First-principles data

[HSE] tetragonal TiPbO3, r²SCAN-relaxed geometry: calculated least direct gap = 3.98 eV
[r2SCAN with independent particles and HSE06's gap, where absorption reaches 1 per μm] ferroelectric Sn2P2S6, r²SCAN-relaxed geometry (remark: by direct transitions alone, 0.18 eV above the indirect gap): calculated optical gap = 3.00 eV
[SCAN] γ-AlTi in P4/mmm: spin moment of Ti = 0.72 μB
[r2SCAN0] MoCeO4Cl in Pc, r2SCAN+U relaxed structure: calculated band gap = 3.91 eV
[r2SCAN+rVV10] CsCl-type TlBr: highest phonon at Γ with LO-TO splitting = 114 cm⁻¹, LO phonon at Γ = 114 cm⁻¹ [experiment: zone-centre LO phonon = 101 cm⁻¹ (infrared reflectivity oscillator fit)]
[PBE+D3] AlO(OH) in Pmn21: isotropic shear modulus = 142 GPa, isotropic Young's modulus = 332 GPa, isotropic Poisson's ratio = 0.169, elastic constant C11 = 407 GPa, elastic constant C12 = 69.9 GPa, elastic constant C13 = 94.1 GPa [experiment: shear modulus = 145.2 GPa (single crystal, Brillouin scattering)]
[optB86b-vdW] CaGeO3 perovskite in Pnma: volume = 10.5 Å³ per atom [experiment: volume = 10.32 Å³/atom (diffraction)]
[AM05] D-type Er2S3: volume = 22.5 Å³ per atom [experiment: volume = 22.95 Å³/atom (diffraction)]
[HSE] CsSbS2 in P21/c: formation energy = -0.79 eV per atom
[GGA-PBE] KF in Fm-3m: formation energy = -2.71 eV per atom [experiment: formation enthalpy = -567 kJ/mol (298.15 K, National Bureau of Standards evaluated thermochemical data)]
[r2SCAN-L] ZnCu2SiS4 in Pmn2_1: calculated least direct gap = 1.56 eV [experiment: smallest direct gap = 3.39 eV (wurtz-stannite, single crystal, E perpendicular to c, extrapolated to 0 K, piezoreflectance)]
[PBE0] tetragonal WBaO4, r²SCAN-relaxed geometry: calculated band gap = 7.11 eV
[r2SCAN-L] monoclinic Ga2S3 (remark: without LO-TO splitting): highest zone-center phonon frequency = 395 cm⁻¹ [experiment: highest zone-centre phonon = 407 cm⁻¹ (powder, Raman scattering)]
[BEEF-vdW] L12 Rh3Ti: volume = 14.4 Å³ per atom [experiment: volume = 13.96 Å³/atom (diffraction)]
[r2SCAN+rVV10] Ti3GeC2 in P63/mmc: isotropic shear modulus = 140 GPa, isotropic Young's modulus = 339 GPa, isotropic Poisson's ratio = 0.206, elastic constant C11 = 383 GPa, elastic constant C12 = 99.0 GPa, elastic constant C13 = 101 GPa [experiment: shear modulus = 142 GPa, Young's modulus = 343 GPa (312 MAX phase), Poisson's ratio = 0.196 (300 K, resonant ultrasound spectroscopy)]
[RPBE] Fe2VSn in Fm-3m: spin moment of Fe = 1.66 μB, spin moment of V = 0.00 μB
[AFQMC, under hydrostatic pressure] reedmergnerite (NaSi3BO8), r²SCAN-relaxed geometry (remark: in a supercell of 26 atoms, carried to the infinite crystal by the RPA): bulk modulus = 65 GPa [experiment: bulk modulus = 68.7 GPa (triclinic feldspar, B ordered in T1o, high-pressure powder X-ray diffraction)]
[BLYP] TaKO3 in Pm-3m: formation energy = -2.80 eV per atom [experiment: formation enthalpy = -1408 kJ/mol, or -2.919 eV/atom (perovskite, powder, calorimetry)]
[MS2] Al2Fe3Si4 in Cmcm: formation energy = -0.25 eV per atom
[r2SCAN+D4] alpha-FeBiO3: lattice constant a = 5.564 Å, lattice constant c = 13.786 Å [experiment: a = 5.58, c = 13.9 Å (rhombohedrally distorted perovskite R3c)]
[rVV10] NaGe3P3 in Pmc21: lattice constant a = 3.688 Å, lattice constant b = 8.352 Å, lattice constant c = 10.496 Å [experiment: a = 3.628, b = 8.407, c = 10.332 Å (93 K, diffraction, on the paper's own axes)]
[r2SCAN0] Ruddlesden–Popper Ti2Sr3O7 in I4/mmm: lattice constant a = 3.878 Å, lattice constant c = 20.227 Å [experiment: a = 3.902, c = 20.371 Å (powder, X-ray diffraction)]
[revPBE] monoclinic ZrO2: elastic constant C33 = 259 GPa, elastic constant C44 = 64.3 GPa, elastic constant C66 = 107 GPa
[BEEF-vdW] ZnWO4 in P2/c (remark: without LO-TO splitting): highest zone-center phonon frequency = 863 cm⁻¹ [experiment: highest zone-centre phonon = 906 cm⁻¹ (Raman spectroscopy)]
[revPBE] zvyagintsevite (PbPd3): lattice constant a = 4.140 Å [experiment: a = 4.031 Å (296 K, powder XRD)]
[HSE06+D3] Au2Lu in I4/mmm: formation energy = -0.90 eV per atom
[PET-OMATPES (a learned potential that was trained on r2SCAN), at its own relaxed structure and not DFT's] bixbyite In2O3 in Ia-3: volume = 13.2 Å³ per atom [experiment: volume = 12.94 Å³/atom (diffraction)]
[optB88-vdW] ZnSe: lattice constant a = 5.724 Å [experiment: a = 5.668 Å (cubic, 300 K)]
[r2SCAN+D4] MnP-type NiSi in Pnma: formation energy = -0.50 eV per atom [experiment: formation enthalpy = -20.6 kcal/mol (298 K)]
[PBE0] LiCuVO4 in Imma: formation energy = -1.95 eV per atom
[G0W0@r2SCAN] Nb3KO8 in Cmcm, r²SCAN-relaxed geometry: calculated least direct gap = 4.84 eV
[r2SCAN+rVV10] MnBaO3 in P6_3mc (remark: without LO-TO splitting): highest zone-center phonon frequency = 680 cm⁻¹ [experiment: highest zone-centre phonon = 660 cm⁻¹ (single crystal, 295 K, Raman)]